| Compound | Space group | System | Method | Volume [Å³/atom] | lab value |
|---|---|---|---|---|---|
| rhombohedral AuPd | #166 | +3.6% biaxial strain in the (10-10) plane | DFT (LDA) | 15.8 | - |
| fcc palladium | - | - | DFT-PBEsol | 14.5 | volume 14.71 Å³/atom (diffraction) |
| monoclinic Ni2NbZr | #6 | -2.4% uniaxial strain along [010] | DFT-PBEsol | 15.1 | - |
| CdBiO2Cl | P21/m | +1% uniaxial strain along [001] | MACE-MPA-0+D3(BJ) (machine-learned potential) | 19.1 | unstrained CdBiO2Cl (P21/m): volume 18.65 Å³/atom (293 K, diffraction) |
| rock-salt tin monotelluride | #225 | - | DFT-r2SCAN | 32.4 | volume 31.11 Å³/atom (diffraction) |
| zinc-blende AlP | F-43m | - | DFT (LDA) | 20.0 | - |
| rock-salt TiN | Fm-3m | +2.25% biaxial strain in the (001) plane | revTPSS | 9.9 | unstrained TiN (Fm-3m): volume 9.51 Å³/atom (diffraction) |
| orthorhombic CrVRbO6 | #74 | at 4 GPa | DFT (LDA) | 12.2 | - |
| trigonal ordered Zr0.5Ti0.5SSe | #156 | -4.5% biaxial strain in the (0001) plane | r2SCAN+rVV10 | 21.0 | - |
| trigonal Mn2NCl | #156 | +1.2% biaxial strain in the (0001) plane | DFT-PBE | 13.6 | - |
| clausthalite (lead(II) selenide) | - | - | PET-OMat-S (machine-learned potential) | 30.0 | volume 28.67 Å³/atom (298 K, diffraction) |
| orthorhombic ordered In0.2Ga0.8As | #44 | +2% biaxial strain in the (001) plane | PET-OMat-S+D3(BJ) (machine-learned potential) | 24.5 | - |